Computed values

- Mg$_3$ZnSe$_2$Te$_2$ (space group #25): hybrid DFT (HSE06) enthalpy of formation -1.08 eV atom⁻¹
- Mn2FeIr2CoGa2 (space group P-4m2): LDA (VWN) density of electronic states g(E) within roughly 0.4 eV on either side of the Fermi level 0.762 states/eV per atom, spin polarization around the Fermi energy 66.91 %, largest local magnetic moment (spin contribution) 2.921 Bohr magnetons
- Zr4Ta2BiSb (space group P4/mmm), 2 + 2 superlattice: DFT (r2SCAN) ρ 10.22 g/cc, average nearest-neighbor distance 3.037 Å, lattice parameter along the a axis 3.667 Å, lattice parameter c 25.56 Å, avg. distance from Sb to its 10 NNs 3.059 Å, avg. distance from Bi to its 10 NNs 3.120 Å
- Sr$_2$CaIn$_2$Sb$_4$ (space group #12): hybrid DFT (HSE06) (remark: doubtful: it includes the strain energy of another functional's geometry) enthalpy of formation -0.76 eV atom⁻¹
- TaPd$_5$ (space group #12): WC density of electronic states g(E) within roughly 0.4 eV on either side of the Fermi level 0.568 states/eV per atom
- MoNi$_3$ (space group #123): DFT (r2SCAN) (remark: doubtful) magnetic moment 0.38 μ_B/atom
- Mg$_2$Cd$_2$SSe$_3$ (space group #8): DFT (r2SCAN) mean atomic volume 26.6 A^3/atom
- Hf3Zr3Pt4Ni2 (space group P-1), 2 + 2 superlattice: hybrid DFT (HSE06) calculated electronic band gap 0.00 eV
- LaFI2, sheet, two layers, parallel, I over La: PET-MAD-S 1.6+D3(BJ) (machine-learned potential) interlayer binding energy E$_b$ of the two sheets 0.213 J m⁻²
- In (space group #139): DFT (LDA) density of electronic states g(E) within roughly 0.4 eV on either side of the Fermi level 0.458 states/eV per atom
- Hf$_2$Zr$_2$CuZnGa$_2$ (space group #160), 4/4 superlattice: MS-PBEl density of electronic states g(E) within roughly 0.4 eV on either side of the Fermi level 0.641 states/eV per atom
- MgYCuAsP (space group #156), 1/1 superlattice: PET-OMAD-S (machine-learned potential) G$_{VRH}$ 44.75 GPa, E$_{VRH}$ 113.9 GPa, elastic stiffness coefficient c$_{11}$ 151.0 GPa, elastic stiffness coefficient c$_{12}$ 53.06 GPa, elastic stiffness coefficient c$_{13}$ 52.33 GPa, elastic stiffness coefficient c$_{33}$ 135.7 GPa
- Sb$_2$SSe$_2$, sheet, parallel-stacked bilayer, Se on top of S: r2SCAN+D4 E$_{vac}$ − E$_{VBM}$ 5.36 eV
- A15 Mo3Ga (space group Pm-3n): HSEsol mean atomic volume 14.6 A^3/atom; vs lab value: volume 15.05 Å³/atom (2 K, diffraction)
- 3R-AgScO$_2$: DFT (r2SCAN) mean atomic volume 13.8 A^3/atom
- Ni$_3$GeTe$_2$, sheet, two monolayers stacked with a 180° twist, tellurium above tellurium: DFT (LDA) work function Φ 4.49 eV
- ordered GaTe$_{0.5}$Se$_{0.5}$, sheet, two stacked monolayers, same orientation, selenium over hollow sites: HSEsol calculated smallest direct gap 1.682 eV
- Rb$_4$CuAgP$_2$ (space group #12), 1/1 superlattice: MS-B86bl calculated electronic band gap 1.38 eV
- delafossite CuGaO$_2$ (space group #166): DFT (PBEsol) (remark: doubtful) hole eff. mass (directional harmonic avg.) 1.562 mₑ
- LaRh$_2$Si$_2$O (space group #139): DFT (r2SCAN) (remark: doubtful) avg. distance from O to its 2 NNs 1.746 Å
- TiNbC (space group #164), 4/4 superlattice: DFT (PBEsol) enthalpy of formation -0.61 eV atom⁻¹
- Sr4AgAuO4F2 (space group C2/m): DFT (PBEsol) G$_{VRH}$ 13.51 GPa, E$_{VRH}$ 37.63 GPa, highest zone-center phonon frequency of the computed cell 596.0 cm⁻¹, VRH Poisson's ratio 0.393, aggregate compressional wave velocity V$_P$ 3.708 km s⁻¹, polycrystalline shear wave velocity 1.559 km s⁻¹
- SnHgSe$_2$, sheet, two monolayers stacked with a 180° twist, selenium above tin: r2SCAN+D3(BJ) lattice parameter along the a axis 4.212 Å, average nearest-neighbor distance 2.674 Å, thickness excluding van der Waals radii 13.16 Å, interlayer separation d (center to center) 8.105 Å
- purple plague (AuAl2) (space group Fm-3m): WC mean atomic volume 18.4 A^3/atom; vs lab value: volume 18.00 Å³/atom (diffraction)